{"compound": "Fe", "space_group": "Fm-3m", "method": "MACE-MPA-0 (machine-learned potential)", "cell volume per atom [Å3/atom]": 10, "measured": "volume = 11.58 Å³/atom (diffraction)"}
{"compound": "Heusler Ni2MnSn", "method": "DFT-PBE", "cell volume per atom [Å3/atom]": 14, "measured": "volume = 13.85 Å³/atom (diffraction)"}
{"compound": "Ti3V2Si3", "space_group": "No. 193", "method": "DFT-PBE", "cell volume per atom [Å3/atom]": 14}
{"compound": "MgHgZnS3", "space_group": "No. 156", "method": "DFT-PBEsol", "cell volume per atom [Å3/atom]": 22}
{"compound": "CdHgS2", "space_group": "Pmn21", "method": "DFT-PBEsol", "cell volume per atom [Å3/atom]": 25}
{"compound": "Sb4Se3Te3", "space_group": "No. 6", "method": "MACE-MPA-0+D3(BJ) (machine-learned potential)", "cell volume per atom [Å3/atom]": 29}
{"compound": "Tl2SnCl6 (thallium hexachlorostannate)", "space_group": "No. 225", "method": "DFT-PBEsol", "cell volume per atom [Å3/atom]": 27, "measured": "volume = 27.53 Å³/atom (diffraction)"}
{"compound": "MgZn5O6", "space_group": "P31m", "method": "DFT-PBEsol", "cell volume per atom [Å3/atom]": 12}
{"compound": "zinc-blende CdTe", "space_group": "F-43m", "method": "PET-MAD-S 1.6 (machine-learned potential)", "cell volume per atom [Å3/atom]": 35, "measured": "volume = 34.01 Å³/atom (diffraction)"}
{"compound": "AgBiSeS", "space_group": "No. 10", "method": "r2SCAN+D4", "cell volume per atom [Å3/atom]": 23}
{"compound": "SrSi2 (strontium disilicide)", "space_group": "No. 212", "method": "DFT-PBE", "cell volume per atom [Å3/atom]": 24, "measured": "volume = 23.26 Å³/atom (diffraction)"}
{"compound": "CoAl (cobalt aluminide)", "space_group": "No. 166", "method": "SevenNet-0 (machine-learned potential)", "cell volume per atom [Å3/atom]": 13}
{"compound": "Ce4IrRuFe2Si4", "space_group": "I-42m", "method": "SevenNet-l3i5 (machine-learned potential)", "cell volume per atom [Å3/atom]": 19}
{"compound": "cubic perovskite YAlO3", "space_group": "Pm-3m", "method": "SevenNet-0+D3(BJ) (machine-learned potential)", "cell volume per atom [Å3/atom]": 10, "measured": "YAlO3 (P63/mmc): volume = 12.34 Å³/atom (diffraction)"}
{"compound": "In2Ga2AlPAs4", "space_group": "No. 8", "method": "PET-OMat-S (machine-learned potential)", "cell volume per atom [Å3/atom]": 25}
{"compound": "CaGeSi", "space_group": "No. 160", "method": "DFT-PBE", "cell volume per atom [Å3/atom]": 23}
{"compound": "Ge3Sb2Se3Te3", "space_group": "No. 8", "method": "DFT-r2SCAN", "cell volume per atom [Å3/atom]": 29}
{"compound": "TaTiZnSi", "space_group": "No. 69", "method": "AM05", "cell volume per atom [Å3/atom]": 15}
{"compound": "Ag2FeNi3O8", "space_group": "No. 166", "method": "MACE-MPA-0 (machine-learned potential)", "cell volume per atom [Å3/atom]": 11}
{"compound": "Zn3S2Se", "space_group": "No. 9", "method": "PET-OMat-S (machine-learned potential)", "cell volume per atom [Å3/atom]": 21}
{"compound": "ZrTiO4 (zirconium titanate)", "space_group": "No. 119", "method": "MACE-MPA-0 (machine-learned potential)", "cell volume per atom [Å3/atom]": 13}
{"compound": "Na3PSe4 (sodium tetraselenophosphate)", "space_group": "No. 114", "method": "DFT-PBE", "cell volume per atom [Å3/atom]": 25}
{"compound": "Pt4Te5S3", "space_group": "No. 156", "method": "rVV10", "cell volume per atom [Å3/atom]": 24}
{"compound": "Na2TaNbO6", "space_group": "No. 146", "method": "DFT-PBE", "cell volume per atom [Å3/atom]": 12}